Computed values

trigonal ordered Mg$_{0.25}$Hg$_{0.75}$S (#156) by PET-OMat-S (machine-learned potential) -> shear modulus (VRH average) 16.95 GPa, Young's modulus E in the Hill approximation 45.72 GPa, elastic tensor component C$_{11}$ 73.01 GPa, elastic tensor component C$_{12}$ 41.16 GPa, elastic tensor component C$_{13}$ 35.91 GPa, elastic tensor component C$_{33}$ 82.30 GPa
trigonal Ca$_{2}$GeTe$_{3}$ (#164) by DFT (r2SCAN) -> E$_{f}$ -1.23 eV/atom
monoclinic Ga$_{4}$LuY$_{3}$ (#8) by DFT (r2SCAN) -> electronic density of states near the Fermi level (within about 0.4 eV) 0.648 states/eV per atom, highest Γ-point phonon frequency of the simulation cell 204.3 cm^-1
LiIBr2 (P63/mmc) by DFT (PBEsol) -> V/N 30.3 A^3/atom
tetragonal BiHfTi$_{2}$ (#123) by HSE12s -> elastic tensor component C$_{13}$ 77.39 GPa, elastic tensor component C$_{33}$ 198.7 GPa, elastic tensor component C$_{44}$ 86.26 GPa, Poisson's ratio (Voigt–Reuss–Hill average) 0.276
hexagonal MoSc$_{2}$B$_{6}$ (#191) by DFT (r2SCAN) -> density ρ 4.935 g cm⁻³, avg. NN distance r$_{NN}$ 1.996 Å, a-axis lattice constant 5.346 Å, lattice parameter c 3.409 Å, ⟨d⟩ from the Mo site to its 12 NNs 2.450 Å
monoclinic PtLi$_{2}$K$_{2}$O$_{4}$ (#12) by r2SCAN+D3(BJ)-ATM -> static dielectric constant κ 9.0
orthorhombic Sn$_{3}$PbSeS$_{3}$ (#38) by DFT (r2SCAN) -> density ρ 5.851 g cm⁻³, avg. NN distance r$_{NN}$ 2.832 Å, a-axis lattice constant 4.146 Å, b 11.81 Å, lattice parameter c 8.561 Å, avg. distance from Se to its 6 NNs 3.015 Å
TiMoSi2 (C2/m), on the lattice of TiNbSi2 by WC -> electronic density of states near the Fermi level (within about 0.2 eV) 0.696 states/eV per atom, average electron speed at the Fermi level 4.447 10⁵ m/s
tetragonal Al$_{6}$TiSc (#123) by DFT (r2SCAN) -> a-axis lattice constant 4.023 Å, lattice parameter c 8.035 Å, density ρ 3.253 g cm⁻³, avg. NN distance r$_{NN}$ 2.814 Å
AgPtAs (F-43m) by DFT (PBEsol) (remark: without LO-TO splitting) -> top zone-centre optical mode 173 cm^-1
YPtPdIn (F-43m) by WC -> calculated energy gap 0.00 eV
inverse perovskite SnCa$_{3}$O by hybrid DFT (HSE06) -> calculated energy gap 0.39 eV
cubic Co$_{7}$Rh (#225) by hybrid DFT (HSE06) -> calculated energy gap 0.00 eV
Rb2Mg2PBi (P4mm), on the lattice of K2Mg2PBi by B3PW91 -> calculated energy gap 1.94 eV
monoclinic SnCdAg$_{2}$S$_{3}$Se (#8) by HISS -> S-wave velocity of the polycrystalline material 1.811 km s⁻¹, Debye temperature from elastic constants 206.9 K
tetragonal Al$_{2}$InLi$_{3}$Se$_{6}$ (#82) by DFT (r2SCAN) -> V/N 24.2 A^3/atom
Ga4Al2N4SbP (Cm) by DFT (PBEsol) -> V/N 14.5 A^3/atom
orthorhombic Cs$_{2}$P$_{2}$SO$_{5}$ (#44), (001) biaxial strain, ε = -2% by DFT (r2SCAN) -> calculated energy gap 4.74 eV
Ta2Mo3Ni (R-3m) by DFT (PBEsol) -> E$_{f}$ -0.01 eV/atom
ZrAgAl (I4mm) by OFR2 -> V/N 17.9 A^3/atom
trigonal palladium(IV) oxide (#164) by HSE06+D3(BJ) -> calculated direct band gap 2.844 eV
trigonal CdAuNaS$_{2}$ (#156) by PBE0-1/3 -> calculated direct band gap 1.117 eV
tetragonal Zn$_{4}$MgSe$_{2}$Te$_{3}$ (#119) by DFT (PBEsol) -> E$_{f}$ -0.60 eV/atom
monoclinic Ag$_{4}$V (#12) by hybrid DFT (HSE06) -> calculated energy gap 0.00 eV
trigonal ZnLiCsO$_{2}$ (#156) by TM (remark: doubtful: the cell isn't fully relaxed) -> V/N 14.7 A^3/atom
Na2RuBr6 (R-3) by DFT (r2SCAN) -> total magnetic moment per atom 0.22 μB per atom
D022 tantalum trialuminide by DFT (PBEsol) -> lowest q = 0 optical phonon frequency ν$_{opt}$ (minus sign if imaginary) 162.6 cm^-1
2H-chromium disulfide, applied [11$\bar{2}$0]–[0001] shear of +1.8% by HSE06+D3 -> avg. NN distance r$_{NN}$ 2.247 Å, shortest S nearest-neighbour distance 2.247 Å, distance from sulfur to the furthest atom in its first coordination sphere 2.247 Å
orthorhombic W$_{3}$TaCN$_{3}$ (#25) by PET-OMat-S (machine-learned potential) -> lowest q = 0 optical phonon frequency ν$_{opt}$ (minus sign if imaginary) 94.01 cm^-1
rhombohedral ordered Ti$_{1.5}$Zr$_{1.5}$Au (#155) by DFT (PBEsol) -> electronic density of states near the Fermi level (within about 0.2 eV) 0.991 states/eV per atom, shear modulus (VRH average) 66.88 GPa, Young's modulus E in the Hill approximation 172.8 GPa, elastic tensor component C$_{11}$ 225.1 GPa, elastic tensor component C$_{12}$ 93.88 GPa, elastic tensor component C$_{13}$ 99.22 GPa
Sb2S2Se (R-3m), -2.25% biaxial strain in the (0001) plane by TASK -> calculated energy gap 1.22 eV [measured: Sb2S2Se (alloy, Pnma): band gap = 1.42 eV (film, optical transmission)]